MgZn3SSe3 (space group P3m1) was studied in PBEsol, where its calculated widest gap near the Fermi level equals 1.543 eV and its calculated gap between filled and empty levels equals 1.543 eV.
pyrite-type GeN2 was studied in SCAN0, where its calculated widest gap near the Fermi level equals 4.966 eV and its calculated gap between filled and empty levels equals 4.966 eV.
The Mo_W defect (next to 2 Se and 4 Te) in a sheet of W2SeTe3 (1/12 substitution) was studied in HSEsol, where its calculated widest gap near the Fermi level equals 1.586 eV and its calculated gap between filled and empty levels equals 1.586 eV.
The Bi_S defect (site 1 of 3) in triclinic In2S3 (space group #2) (1/18 substitution) was studied in r2SCAN, where its calculated widest gap near the Fermi level equals 0.592 eV and its calculated gap between filled and empty levels equals 0.000 eV. As measured, undoped In2S3 (beta, tetragonal, I41/amd) has a band gap of 2.0 eV (single crystal, optical absorption).
Within r²SCAN-L, the neutral V_Cd defect (site 8 of 8) in monoclinic Cd4SeTe3 (space group #6) (32-atom supercell) is found to have a calculated widest gap near the Fermi level of 0.776 eV and a calculated gap between filled and empty levels of 0.000 eV.
Within HISS, the Bi_Te defect in orthorhombic Sc2Se2Te (space group #71) (1/9 substitution) is found to have a calculated widest gap near the Fermi level of 1.087 eV, a calculated gap between filled and empty levels of 1.087 eV, a net spin moment of the cell of 1 μB and a largest spin moment on one atom of 0.418 μB.
Within r²SCAN+rVV10, the S_As defect (site 2 of 3) in monoclinic Ga7P4As3 (space group #8) (1/9 substitution) is found to have a calculated widest gap near the Fermi level of 1.168 eV and a calculated gap between filled and empty levels of 0.000 eV.
Within AM05, the neutral O_i defect in cubic Rb2TiF6 (space group #225) (36-atom supercell) is found to have a calculated widest gap near the Fermi level of 3.175 eV and a calculated gap between filled and empty levels of 3.175 eV.
Within HSE06, the neutral V_Si defect (site 4 of 5) in monoclinic Si5C7 (space group #6) (24-atom supercell) is found to have a calculated widest gap near the Fermi level of 1.779 eV and a calculated gap between filled and empty levels of 1.779 eV.
Within HISS, In2CrMnO6 (space group P1) is found to have a calculated widest gap near the Fermi level of 3.442 eV, a calculated gap between filled and empty levels of 3.442 eV and a largest spin moment on one atom of 3.519 μB.
Within HSE06, the Ba_Rb defect in tetragonal RbMgH2F (space group #123) (1/8 substitution) is found to have a calculated widest gap near the Fermi level of 3.547 eV and a calculated gap between filled and empty levels of 0.000 eV.
The neutral V_Cd defect in trigonal CdZn2S2Te (space group #156) (24-atom supercell) was studied in r²SCAN+D4, where its calculated widest gap near the Fermi level equals 1.283 eV and its calculated gap between filled and empty levels equals 0.000 eV.
A vanadium-on-molybdenum substitution in monoclinic InMoO4F (space group #12) (1/4 substitution) was studied in HSE06, where its calculated widest gap near the Fermi level equals 2.967 eV, its calculated gap between filled and empty levels equals 2.214 eV, its net spin moment of the cell equals 1 μB and its largest spin moment on one atom equals 0.759 μB.
The neutral Se_i defect in trigonal Mg3Cd3S2Se4 (space group #156) (36-atom supercell) was studied in RS-DDH, where its calculated widest gap near the Fermi level equals 2.442 eV and its calculated gap between filled and empty levels equals 2.442 eV.
Within r²SCANh, the neutral Xe_i defect in rhombohedral CsCaN3O6 (space group #146) (44-atom supercell) is found to have a calculated widest gap near the Fermi level of 3.619 eV and a calculated gap between filled and empty levels of 3.619 eV.
Within HSE06, Sc substituting for V in Li3VOF5 (space group P1) (1 in 4) (remark: doubtful: the cell isn't fully relaxed) is found to have a calculated widest gap near the Fermi level of 1.884 eV, a calculated gap between filled and empty levels of 1.884 eV, a net spin moment of the cell of 2 μB and a largest spin moment on one atom of 0.799 μB.
Within vdW-DF3-opt1, trigonal Sc2GeSb2Te7 (space group #164) is found to have a calculated widest gap near the Fermi level of 0.292 eV and a calculated gap between filled and empty levels of 0.292 eV.
Within HSE06, the Sn_Bi defect in double perovskite Bi2MnNiO6 (space group #14) (1/8 substitution) is found to have a calculated widest gap near the Fermi level of 2.008 eV, a calculated gap between filled and empty levels of 2.008 eV, a net spin moment of the cell of 21 μB and a largest spin moment on one atom of 3.494 μB.
The N_O defect (next to 2 Bi and 1 In) in orthorhombic InBiO4 (space group #65) (1/16 substitution) was studied in HSE06 (remark: doubtful: the cell isn't fully relaxed), where its calculated widest gap near the Fermi level equals 0.760 eV, its calculated gap between filled and empty levels equals 0.760 eV, its net spin moment of the cell equals 1 μB and its largest spin moment on one atom equals 0.866 μB.
hexagonal KAs4O6Br (space group #191) was studied in PBEsol, where its calculated widest gap near the Fermi level equals 3.044 eV and its calculated gap between filled and empty levels equals 3.044 eV.
The neutral V_O defect (site 2 of 4) in triclinic Na4TiO4 (space group #2) (36-atom supercell) was studied in HSE06, where its calculated widest gap near the Fermi level equals 2.900 eV and its calculated gap between filled and empty levels equals 2.174 eV.
The I_Cl defect (2-fold site) in tetragonal CsSrCl3 (1/18 substitution) was studied in HSE06, where its calculated widest gap near the Fermi level equals 5.822 eV and its calculated gap between filled and empty levels equals 5.822 eV.
The Bi_Ti defect in tetragonal Hf2TiSiO8 (space group #119) (1/4 substitution) was studied in HSE06, where its calculated widest gap near the Fermi level equals 2.792 eV, its calculated gap between filled and empty levels equals 1.728 eV, its net spin moment of the cell equals 1 μB and its largest spin moment on one atom equals 0.326 μB.
Within PBEsol, the Ca_Ag defect in trigonal AgAlS2 (space group #156) (11.1% Ca substitution) is found to have a calculated widest gap near the Fermi level of 1.598 eV and a calculated gap between filled and empty levels of 0.000 eV. In experiments on undoped AgAlS2 (chalcopyrite, I-42d), the band gap is 3.13 eV.
cubic ReSTe (space group #216) was studied in HSE06, where its calculated widest gap near the Fermi level equals 0.600 eV and its calculated gap between filled and empty levels equals 0.600 eV.
The Ag_V defect in orthorhombic TaVO5 (space group #62) (1/4 substitution) was studied in BLYP (remark: doubtful: the run may have ended in a false, metastable or unconverged electronic or spin state), where its calculated widest gap near the Fermi level equals 1.888 eV and its calculated gap between filled and empty levels equals 0.000 eV.
orthorhombic Ga4Se3S (space group #26) was studied in HSE06+D3(BJ), where its calculated widest gap near the Fermi level equals 1.957 eV and its calculated gap between filled and empty levels equals 1.957 eV.
The Ge_B defect in rhombohedral Be2H4BNO3F2 (space group #146) (1/4 substitution) was studied in r²SCAN+D3(BJ), where its calculated widest gap near the Fermi level equals 3.244 eV and its calculated gap between filled and empty levels equals 1.758 eV. In the lab, undoped Be2H4BNO3F2 (R32) shows an optical gap of 8.12 eV (UV absorption edge).
monoclinic ScIn3Ga4N8 (space group #6) was studied in HISS, where its calculated widest gap near the Fermi level equals 2.503 eV and its calculated gap between filled and empty levels equals 2.503 eV.
Within HSE06, the neutral V_Cl defect in triclinic CuIn2Se3Cl (space group #1) (35-atom supercell) is found to have a calculated widest gap near the Fermi level of 1.485 eV, a calculated gap between filled and empty levels of 0.283 eV, a net spin moment of the cell of 1 μB and a largest spin moment on one atom of 0.288 μB.
Within HSE06@PBE, the neutral Ar_i defect in tetragonal KMgBi (space group #129) (24-atom supercell) is found to have a calculated widest gap near the Fermi level of 1.051 eV and a calculated gap between filled and empty levels of 1.051 eV. Measurements on undoped KMgBi (P4/nmm) find a band gap of 0.02 eV (single crystal, 5.2 K, scanning tunnelling spectroscopy).
A neutral Sn vacancy (next to 3 S and 3 Se) in a sheet of Sn2PtS4Se2 (27-atom cell) was studied in r2SCAN, where its calculated widest gap near the Fermi level equals 0.792 eV and its calculated gap between filled and empty levels equals 0.792 eV.